When Hf2PdSi in No. 38 is calculated with DFT-PBE, the formation energy is -0.70 eV per atom.
When Zr2NCl in No. 164 is calculated with DFT-HSE06, the calculated E_gap is 0.00 eV.
We ran DFT-r2SCAN on Li5(CN2)N in No. 156 (nonmagnetic calculation) and found that its volume is 9.5 Å³/atom.
When Tl2HgF4 in No. 65 is calculated with r²SCAN+rVV10, the B0 is 33 GPa.
When Ba2BiInTe5 in No. 36 is calculated with DFT-HSE06, the calculated E_gap is 1.38 eV.
We ran DFT-r2SCAN on BaCeO3 in R-3c (no spin) and found that its volume is 18.6 Å³/atom. Measurements on BaCeO3 (Pnma) find a volume of 17.01 Å³/atom (diffraction).
We ran DFT-r2SCAN on LuZrCo2Si6 in No. 38 and found that its formation energy is -0.60 eV per atom.
We ran DFT-r2SCAN on La2FeN3 in Immm and found that its B0 is 156 GPa.